Compound, Space group, Case, measured, Theory, Remark, Volume per atom [Å³/atom]
Sc3RuPt2, "P4/mmm, No. 123", -, -, SG4, -, 17
WMo3, Cmmm, -, -, EAM (force field), -, 16
La3GaO, "Pm-3m, No. 221", -, -, mBEEF, -, 25
PbCd3S4, "I-42m, No. 121", -, -, DFT (PBEsol), -, 27
K2CdSnS4, "I-4, No. 82", 1 GPa, -, mBEEF, -, 28
iodine monochloride (ICl), "P21/c, No. 14", -, volume 35.72 Å³/atom (diffraction), r2SCAN+D3(BJ), -, 34
Pb3Se2Te, "P21/m, No. 11", -, -, r2SCAN meta-GGA, -, 31
germanium disulfide (GeS2), "I-42d, No. 122", +1.5% equibiaxial strain in (001), unstrained GeS2 (I-42d): volume 22.88 Å³/atom (diffraction), r2SCAN meta-GGA, -, 25
VPd3, "Pm-3m, No. 221", +1.6% equibiaxial strain in (111), unstrained VPd3 (I4/mmm): volume 14.34 Å³/atom (diffraction), DFT (PBEsol), not the ground state, 14
ordered In0.5Ga0.5As0.25Sb0.75, "P-4m2, No. 115", -, -, DFT (PBEsol), -, 30
MgHf2C, "P63/mmc, No. 194", -, -, r2SCAN meta-GGA, -, 18
In6N2AsPSb2, "Cm, No. 8", -, -, HSE06 hybrid DFT, -, 25
Mg3BeSe4, "P-43m, No. 215", -, -, r2SCAN meta-GGA, -, 24
Ti6RuTe2, "P-62m, No. 189", -, -, r2SCAN meta-GGA, -, 18
Tl2HSeBr, "P21/m, No. 11", -, -, r2SCAN meta-GGA, -, 28
Ca6MgCd3Ga2, I4mm, -, -, r2SCAN meta-GGA, -, 27
RbGeH2, "C2, No. 5", -, -, BEEF-vdW, -, 27
nickel carbodiimide (NiCN2), "P-6m2, No. 187", 8 GPa, "NiCN2 (P63/mmc) at ambient pressure: volume 9.98 Å³/atom (293 K, diffraction)", BEEF-vdW, -, 9
Hf4TaW3Si4, "I-42m, No. 121", -0.75% equibiaxial strain in (001), -, MACE-MPA-0 (machine-learned potential), -, 17
BeO, P42/mnm, at 2.5 GPa, BeO (P42/mnm) at ambient pressure: volume 6.97 Å³/atom (diffraction), PET-OMat-S (machine-learned potential), -, 7
bromosilane (SiH3Br), "Cmc21, No. 36", 1 GPa, -, rVV10, -, 15
ordered Hg0.75Zn0.25Se, "R3m, No. 160", -, -, r2SCANh, -, 28
CuAgZnGeS4, "I-4, No. 82", -, -, DFT (PBEsol), -, 19
Nb4Se3S, P-6m2, at 10 GPa, -, DFT (PBEsol), -, 16
WPt, "P4/nmm, No. 129", -, -, DFT-LDA, -, 15
ordered In0.25Ga0.5Al0.25Sb, "I-42m, No. 121", -, -, sX-LDA, -, 29
InAl4N5, Imm2, -3% biaxial strain in the (001) plane, -, r2SCAN meta-GGA, -, 11
WC-type molybdenum phosphide, -, -, volume 14.35 Å³/atom (diffraction), DFT (PBEsol), -, 14
WMo2Se2Te4, "P3m1, No. 156", -, -, optB88-vdW, -, 26
CdPtSn2O6, Cmmm, +1.5% uniaxial strain along [001], -, HSE06 hybrid DFT, -, 13
La2SnN, "R-3m, No. 166", -, -, DFT (PBEsol), -, 24
Pt3Zn2Al, "Cmmm, No. 65", -, -, DFT (PBEsol), -, 14